Computed values

Q: What does DFT-r2SCAN give for Mg2ZnAl3 (R-3m)?
A: The r2SCAN plasma frequency is 8.60 eV, the r2SCAN square-wire resistivity ρ (w = 8 nm, T = 300 K) is 15.7 uOhm cm, the phonon contribution to the resistivity at 77 K (Ziman formula, r2SCAN meta-GGA) is 1.25 uOhm cm, the Drude momentum relaxation time at T = 300 K calculated with r²SCAN is 7.6 fs, the temperature coefficient of the phonon-limited resistivity at 300 K is 0.372 % per K and the maximum-to-minimum directional resistivity ratio from the r²SCAN functional is 1.38.

Q: What does DFT-r2SCAN give for tetragonal BaRuGe (#129)?
A: The mean atomic volume is 27.5 Å^3/atom.

Task: estimate the DFT-r2SCAN result for the (010) orthorhombic La4N3F surface (#65).
Answer: surface formation energy 0.75 J/m^2

Task: estimate the r2SCAN+rVV10 with independent particles and HSE06's gap, where absorption reaches 1 per μm result for triclinic Cu6Zn3As4S12 (#1).
Answer: photon energy at α = 1 × 10⁴ cm⁻¹ 1.80 eV

Q: What does DFT-HSE06 give for rhombohedral Mg2CoCr3S8 (#166)?
A: The theoretical bandgap is 1.98 eV.

Q: What does DFT-PBEsol give for Sc4Zn (C2/m)?
A: The bulk modulus B0 is 63 GPa.

Q: What does DFT-r2SCAN give for orthorhombic Mg2CdZn2Se5 (#44)?
A: The magnetization M is 0.00 μB per atom.

Task: estimate the DFT-r2SCAN result for monoclinic LuP3O9 (lutetium metaphosphate) (#9) (remark: without LO-TO splitting).
Answer: highest optical phonon frequency at Γ 1329 cm-1

Q: What does DFT-r2SCAN give for half-Heusler yttrium platinum antimonide?
A: The hydrostatic charge constant (dh) is 0.0 pC/N, the largest shear component of the piezoelectric tensor dij is 6.7 pC/N and the max. thickness-shear k² is 1.4 %.

Q: What does PBEsol, with the gap widened to HSE06's give for monoclinic Mg2CdTe3 (#9)?
A: The high-frequency dielectric constant with the band gap corrected to the HSE06 value is 5.5 and the static dielectric constant ε0 with a scissor correction to the HSE06 gap is 8.2.

Q: What does DFT-HSE06 give for rhombohedral ordered GeTe0.875S0.125 (#160)?
A: The theoretical bandgap is 0.59 eV.

Q: What does DFT-r2SCAN give for hexagonal PrVGe3 (#194)?
A: The mean atomic volume is 19.4 Å^3/atom.

Task: estimate the DFT-r2SCAN result for FeCoP (Pnma).
Answer: maximum magnetic moment on an individual atom 2.15 μB, μ_0M_s 0.78 T, abs(P(EF)) 42 % and energy of the lowest non-ferromagnetic order relative to the ferromagnetic state 33 meV per magnetic atom

Task: estimate the DFT-r2SCAN result for the (102) surface of CuAgZn2 (P4/mmm).
Answer: surface formation energy 1.14 J/m^2

Q: What does r2SCAN+rVV10 give for rhombohedral germanium(II) selenide?
A: The bulk modulus B0 is 39 GPa.
Measurements on GeSe (Pnma) find a bulk modulus of 37.9 GPa.

Q: What does G0W0@r2SCAN, with spin-orbit coupling where it matters, averaged at 300 K, over all directions give for tetragonal ZnAl2GeN4 (#121)?
A: The average electron effective mass (G0W0) is 0.282 m_e.

Task: estimate the DFT-r2SCAN result for RbInBr4 (Pnna).
Answer: electron effective mass m* 0.58 m_e

Task: estimate the r2SCAN+D4 result for trigonal CdP2 (cadmium diphosphide) (#164).
Answer: magnetization M 0.00 μB per atom

Task: estimate the DFT-r2SCAN result for B11 TiAg (P4/nmm).
Answer: E_f -0.03 eV/atom
When it is measured, the formation enthalpy is -3.199 kJ/mol (powder, direct synthesis calorimetry).

Task: estimate the DFT-r2SCAN result for tetragonal CaMg4Ag2 (#139).
Answer: magnetization M 0.00 μB per atom

Task: estimate the r2SCAN+rVV10 result for Na2MnS2 (Ibam).
Answer: magnetization M 0.00 μB per atom

Task: estimate the DFT-r2SCAN result for orthorhombic Y3ZnS2 (#63).
Answer: magnetization M 0.00 μB per atom

Q: What does DFT-r2SCAN give for GdRh4B4 (P42/nmc) (remark: the magnetic order is undecided)?
A: The maximum magnetic moment on an individual atom is 7.02 μB, the μ_0M_s is 0.80 T, the abs(P(EF)) is 1 % and the energy of the lowest non-ferromagnetic order relative to the ferromagnetic state is 0.0 meV per magnetic atom.

Task: estimate the HSE06, on the structure from r2SCAN+U, of the electrons alone, at long wavelengths result for crednerite CuMnO2.
Answer: birefringence Δn 0.486 and refraction index 2.394